Q: What does r2SCAN give for Ba2Au6MgTl5 in Pm?
A: The density of states N(E) averaged over approximately EF ± 0.4 eV is 0.398 states/eV per atom.

Q: What does r²SCAN+rVV10 give for molybdic anhydride-II (under biaxial strain of -1% in the (001) plane)?
A: The strong-absorption edge at α = 10 × 10⁴ cm⁻¹ is 3.354 eV, the reflectance at 589 nm is 20.71 %, the index of refraction at 589 nm is 2.670, the k (589 nm) is 0.000, the index of refraction at 193 nm is 1.610 and the k (193 nm) is 1.355.
When unstrained MoO3 (Pnma) is measured, the refractive index is 2.3.

Q: What does PET-OMat-S (machine-learned potential) give for Y2Ru2O7 in Fd-3m (-1.5% uniaxial strain along [001])?
A: The elastic strain energy is 1.954 meV/atom and the σ_uniaxial (tensile > 0) is -3.488 GPa.

Task: estimate the r2SCAN result for TaRhCoZn in No. 119.
Answer: volume per atom 13.6 Å^3/atom

Q: What does MACE-MPA-0 (machine-learned potential) give for Hg2SSe in No. 59?
A: The volume per atom is 23.3 Å^3/atom.

Task: estimate the r²SCAN-L result for LuPt2Ge2 in No. 139.
Answer: density of states N(E) averaged over approximately EF ± 0.4 eV 0.493 states/eV per atom

Q: What does OFR2 give for Hg4Se3Te in No. 160 (under biaxial strain of +2% in the (0001) plane)?
A: The volume per atom is 31.1 Å^3/atom.

Q: What does MS-PBEl give for CrMoSi2C4 in P3m1?
A: The magnetic moment per atom is 0.16 Bohr magnetons per atom.

Task: estimate the PBEsol result for tetragonal double perovskite strontium zinc tungstate.
Answer: median of the energy distribution of optical transitions 7.257 eV

Q: What does r²SCAN0 give for CH7N7O4 in No. 7 (under biaxial strain of +1.2% in the (001) plane)?
A: The theoretical Eg is 4.78 eV.

Task: estimate the BEEF-vdW result for RuCo in No. 51.
Answer: density of states N(E) averaged over approximately EF ± 0.2 eV 1.271 states/eV per atom, average vF 2.947 10⁵ m/s, spin polarization P close to the Fermi level 12.60 % and max. atomic spin moment ms 0.890 Bohr magnetons

Q: What does vdW-DF3-opt2 give for Ba2SrBr6 in No. 189?
A: The lowest optical-branch frequency at the BZ center (negative for an imaginary mode) is 52.28 cm⁻¹.

Task: estimate the MACE-MPA-0 (machine-learned potential) result for ScMn3Ag12 in P4/mmm (remark: not the ground state).
Answer: volume per atom 17.8 Å^3/atom

Q: What does HSE06 give for Nb5Mo3 in No. 123?
A: The volume per atom is 16.8 Å^3/atom.

Q: What does r2SCAN give for Ir8Ni in No. 139?
A: The unit cell dimension a is 8.106 Å, the lattice constant c is 3.825 Å, the mass per unit volume is 21.10 g/cc, the avg. NN distance rNN is 2.698 Å, the shortest Ir–neighbor distance in the first coordination shell is 2.698 Å and the d_max from Ir to its first coordination shell is 2.709 Å.

Task: estimate the PET-OMat-S (machine-learned potential) result for LuScSb in No. 139.
Answer: volume per atom 24.8 Å^3/atom

Q: What does HSEsol give for W4Te7S in No. 6 (under biaxial strain of +1.5% in the (001) plane)?
A: The density of states N(E) averaged over approximately EF ± 0.4 eV is 0.165 states/eV per atom.

Q: What does rSCAN give for Zr2Co2Ni in No. 71 (under biaxial strain of +1.6% in the (001) plane)?
A: The density of states N(E) averaged over approximately EF ± 0.2 eV is 1.094 states/eV per atom.

Q: What does EAM (force field) give for Ti7CoCu8 in Pmm2 (-1.5% uniaxial strain along [001])?
A: The elastic strain energy is 0.312 meV/atom and the σ_uniaxial (tensile > 0) is -0.446 GPa.

Q: What does PBEsol give for Hf3Si3N8 in C2 (remark: doubtful)?
A: The hole effective mass (harmonic mean over directions) is 1.330 m_e.

Task: estimate the HSE06 result for LiZrRhSn in No. 216.
Answer: enthalpy of formation -0.95 eV/atom

Q: What does DD-RSH-CAM give for α-carbon monoxide (uniaxially strained by -2.4% along [001])?
A: The strong-absorption edge at α = 10 × 10⁴ cm⁻¹ is 12.96 eV, the reflectance at 589 nm is 1.548 %, the index of refraction at 589 nm is 1.284, the k (589 nm) is 0.000, the index of refraction at 193 nm is 1.316 and the k (193 nm) is 0.000.
In the lab, CO (P213) shows a refractive index of 1.3 (film, at 632.8 nm, 20 K, laser interferometry).

Task: estimate the PBEsol+SOC result for YRu2Hg3 in No. 191 (at the lattice parameters of YRu2Zn3).
Answer: magnetic moment per atom 0.14 Bohr magnetons per atom

Q: What does SevenNet-l3i5 (machine-learned potential) give for Mg2Cd3ZnO6 in No. 10 (uniaxially strained by -0.5% along [010])?
A: The volume per atom is 12.3 Å^3/atom.